DFT results

Crystal & Space group & System & experiment & Functional & Remark & Result \\
\hline
zinc-blende ZnS & - & -0.75% (110) biaxial strain & unstrained ZnS (β, F-43m): band gap 3.6 eV (0 K) & WC & - & theoretical energy band gap 2.06 eV \\
WVS4 & P-6m2 & -1% uniaxial strain along [1-100] & - & PBE+D3(BJ) & - & magnetic moment 0.12 Bohr magnetons per atom \\
Lu4Ti3O12 & R-3 & -1% biaxial strain in the (0001) plane & - & r2SCAN meta-GGA & - & unit-cell parameter a 5.327 Å; c-axis lattice parameter 25.63 Å; mass density 8.189 g cm⁻³; mean nearest-neighbor separation 1.986 Å; shortest center-to-vertex distance in the Ti coordination polyhedron 1.919 Å; maximum first-shell Ti–neighbour separation r$_{max}$ 2.002 Å \\
cubic PbRuO$_{3}$ & Pm-3m & - & - & r2SCAN meta-GGA & - & average DOS within approximately ±0.2 eV of the Fermi level 0.271 states/eV per atom; spin polarisation near the Fermi level -51.29 %; largest local magnetic moment (spin contribution) 1.588 Bohr magnetons \\
monoclinic SnGe$_{3}$Se$_{4}$ & Pm & +1.5% (001) biaxial strain & - & rev-vdW-DF2 & - & volume 25.0 Å³ per atom \\
monoclinic AlB$_{2}$N$_{3}$ & C2/m & - & - & DFT-LDA & doubtful: it includes the strain energy of another functional's geometry & ΔH$_{f}$ -1.23 eV/atom \\
orthorhombic Ni$_{3}$Zn$_{3}$Pb$_{2}$ & Pmm2 & - & - & vdW-DF-cx & - & ΔH$_{f}$ 0.12 eV/atom \\
tetragonal Sr$_{2}$TiNbO$_{6}$ & P4/mmm & +1% (001) biaxial strain & - & WC & - & average DOS within approximately ±0.2 eV of the Fermi level 0.194 states/eV per atom \\
Lu2Si2O7 & C2/m & +2.4% uniaxial strain along [100], other dimensions held & - & DFT (PBEsol) & - & energy difference ΔE with respect to the unstrained lattice 6.182 meV/atom; applied uniaxial stress (σ > 0 for tension) 6.905 GPa \\
trigonal SnSiC$_{2}$ & P3m1 & - & - & RPBE & - & m$_{e}$* 0.41 m_e \\
trigonal Ag$_{9}$Au$_{5}$ & P3m1 & - & - & PET-OMAD-S (machine-learned potential) & - & c$_{44}$ 31.60 GPa \\
LaMn2Si2 & I4/mmm & -1.5% biaxial strain in the (001) plane & unstrained LaMn2Si2 (ThCr2Si2 type, I4/mmm): saturation moment per atom 0.616 μB (powder, 4.2 K, at 20 kOe, Faraday method) & revPBE & - & magnetic moment 0.67 Bohr magnetons per atom \\
monoclinic InScAl$_{2}$O$_{6}$ & P2$_{1}$/c & -0.5% (001) biaxial strain & - & HSE06 hybrid DFT & - & theoretical energy band gap 3.55 eV \\
Ti4GaC2Bi & P-6m2 & +0.75% uniaxial strain along [0001] & - & DFT (PBE) & - & theoretical energy band gap 0.00 eV \\
MoTi₂TaCN₃ & P3m1 & - & - & DFT (PBE) & - & mass density 8.486 g cm⁻³; mean nearest-neighbor separation 2.185 Å; unit-cell parameter a 2.944 Å; c-axis lattice parameter 11.12 Å; Ti-site bond length averaged over the 6 nearest neighbours 2.188 Å \\
tetragonal niobium dioxide (NbO$_{2}$) & I4$_{1}$/amd & under biaxial strain of +3% in the (001) plane, other dimensions fixed & - & DFT (PBEsol) & - & average DOS within approximately ±0.2 eV of the Fermi level 0.321 states/eV per atom; energy difference ΔE with respect to the unstrained lattice 42.27 meV/atom; avg. in-plane stress (+ = tension) 18.05 GPa \\
cubic LiCdPtSn & F-43m & fixed LiMgPtSn cell & - & WC+SOC & - & average DOS within approximately ±0.2 eV of the Fermi level 0.259 states/eV per atom; avg. Fermi velocity v$_{F}$ 9.498 10⁵ m/s \\
zinc-blende indium phosphide & - & under uniaxial strain of -3% in the [110] direction & - & DFT (PBE) & - & lowest zone-center optical phonon frequency (negative if imaginary) 284.1 cm^-1 \\
tetragonal In$_{2}$AlAs$_{3}$ & I-4m2 & -3.6% (110) biaxial strain & - & HSE06@PBE & - & theoretical lowest direct bandgap 0.775 eV \\
Na6MnCl8 & Fm-3m & -3% uniaxial strain along [110] & unstrained Na6MnCl8 (Fm-3m): volume 23.59 Å³/atom (diffraction) & MACE-MPA-0 (machine-learned potential) & - & volume 24.0 Å³ per atom \\
t-zirconium dioxide & - & +3.6% (001) biaxial strain & unstrained ZrO2 (tetragonal, P42/nmc): band gap 5.8 eV & HSE06@PBE & - & theoretical energy band gap 5.35 eV \\
orthorhombic tungsten(VI) oxide (WO$_{3}$) & Cmcm & under uniaxial strain of -3% in the [100] direction & unstrained WO3 (P21/c): band gap 2.6 eV & DFT (PBE) & doubtful & theoretical energy band gap 1.41 eV \\
hexagonal In$_{2}$PI & P-6m2 & under 4 GPa & - & DFT-LDA & - & volume 28.6 Å³ per atom \\
orthorhombic MoReS$_{3}$Se & Pmm2 & under uniaxial strain of -0.8% in the [010] direction & - & rev-vdW-DF2 & - & unit-cell parameter a 3.164 Å; b 12.40 Å; c-axis lattice parameter 5.535 Å; mass density 6.995 g cm⁻³; mean nearest-neighbor separation 2.422 Å; shortest center-to-vertex distance in the Mo coordination polyhedron 2.395 Å \\
MgCdSn2O6 & R3 & - & - & PW91 & doubtful: it includes the strain energy of another functional's geometry & ΔH$_{f}$ -1.78 eV/atom \\
monoclinic Sr$_{2}$ZnTeO$_{6}$ & C2/m & - & - & DFT (PBEsol) & - & volume 12.6 Å³ per atom \\
tetragonal Pb$_2$TiBeCa & P4/nmm & - & - & LDA (VWN) & - & magnetic moment 0.20 Bohr magnetons per atom \\
tetragonal Sr$_{2}$TiSnO$_{6}$ & P4/mmm & - & - & r2SCAN meta-GGA & - & theoretical lowest direct bandgap 2.783 eV \\
tetragonal GeSi$_{7}$ & P-4m2 & - & - & GFN1-xTB (tight binding) & - & m$_{h}$* (harmonic average over directions) 0.292 m_e \\
MnFe2Pt2Pd7 & Pmm2 & - & - & DFT (PBEsol) & - & average DOS within approximately ±0.4 eV of the Fermi level 0.954 states/eV per atom; spin polarisation near the Fermi level -26.98 %; largest local magnetic moment (spin contribution) 3.810 Bohr magnetons \\
rhombohedral Pb$_{2}$SSe & R-3m & under uniaxial strain of +4.5% in the [0001] direction & - & DFT (PBE) & - & volume 28.9 Å³ per atom \\
CrSSe & P3m1 & -0.5% biaxial strain in the (0001) plane & - & rev-vdW-DF2 & - & volume 18.2 Å³ per atom \\